According to r²SCAN+rVV10, Ba4SmSbS4 [I4/m] has a D_calc of 4.85 g/cm3 and an energy relative to competing phases of 76 meV/atom.

At the r²SCAN+U+rVV10 level, CsCu5O3 [P-3m1] shows a mean atomic volume of 16.5 Å^3/atom.

At the r²SCAN level, Na3Ti3Mo4Si4N16 [Pm] shows a mean atomic volume of 10.4 Å^3/atom.

At the r²SCAN+rVV10 level, Cs4Sb4TeS7 [P-1] shows a theoretical band gap of 1.87 eV.

At the HSE06 level, Ag3CuAl4Si4S16 [P-4] shows a theoretical energy gap including spin-orbit interaction of 3.87 eV, a D_calc of 3.05 g/cm3 and an energy relative to competing phases of 26 meV/atom.

At the r²SCAN, without spin-orbit coupling, over all directions level, AgBO2 [Cc] shows an effective mass of electrons of 0.86 m0.

At the r²SCAN level, Cs3CoFeWN4 [P1] shows a D_calc of 5.39 g/cm3 and a cohesive energy E_c of 4.18 eV per atom.

At the PBEsol, with faces that a learned potential relaxed and DFT didn't level, LiSr2(SO4)2(OH) [P31] shows an E_f (5 nm NP, from slabs relaxed by MLIP, not DFT) of -2.083 eV per atom.

At the r²SCAN level, a (010) slab of TiNiH3 [Cmcm] (remark: on (010), nearest to Ni and Ti) shows a r2SCAN H2(g) dissociative chemisorption barrier of 0.66 eV, a r2SCAN E_act for H2_ads dissociation of 0.90 eV and an E_TS for H2 dissociation in r2SCAN of 0.66 eV.

At the r²SCAN level, interstitial He in rock-salt BaO [Fm-3m] shows a single-atom helium binding energy in the host of -0.87 eV, a relaxation volume Ω_rel of an interstitial helium atom of 5.8 Å^3 and a change in total magnetization of the cell upon insertion of one He atom of 0.00 μB.

At the r²SCAN+rVV10 level, a (010) slab of Ge2Te2Se [Cmc2_1] shows a specific surface energy of 0.36 J m⁻².

At the r²SCAN level, MgPd2Al2 [P4/mbm] shows a modulus of elasticity in shear of 54 GPa and a tensile modulus of 142 GPa.

According to r²SCAN, IrGe [Pnma] has a mean atomic volume of 15.6 Å^3/atom. Experiment gives it a volume of 15.37 Å³/atom (diffraction).

According to the study of a defect (r²SCAN+rVV10, against HSE06's band edges, with one trapped carrier's self-interaction removed), C at the N position in cubic BN has a defect formation energy at mid-gap under the most favorable growth conditions of 0.69 eV.

According to r²SCAN, a (102) slab of Ba4Mg4SbAs3F4 [P4mm] has a specific surface energy of 0.65 J m⁻².

At the r²SCAN+rVV10 level, Nb4XeF22 [P1] shows a bulk elastic modulus of 13 GPa.

According to r²SCAN+rVV10, KAgSc2O4 [P-3m1] has a net magnetization of 0.00 μB/atom.

At the r²SCAN+U level, Mn5Sc3Ti4O16 [P1] shows a mean atomic volume of 11.9 Å^3/atom.

According to PBEsol, CsNi12CuZn9As2 [P4/mmm] has a mean atomic volume of 13.3 Å^3/atom.

At the r²SCAN+rVV10 level, Cs8(SH)3(SeH)3S·H2O [Pm] (treated as non-magnetic) shows a theoretical band gap of 2.86 eV.

According to HSE06, LuRhO3 [R3c] has a theoretical band gap of 2.82 eV. In the lab, LuRhO3 (Pnma) shows a band gap of 2.2 eV.

According to LDA, Pt3AgB [P-62m] has a ΔH_f of -0.21 eV per atom.

At the r²SCAN, against HSE06's band edges level, K on Ba's site in Ba2InSbO6 [Fm-3m] shows a dopant acceptor level above the VBM of 0.54 eV and a depth of the deepest CTL from the closest band edge of 0.54 eV.

According to r²SCAN, a (111) slab of WPd12 [Im-3] has a specific surface energy of 1.68 J m⁻².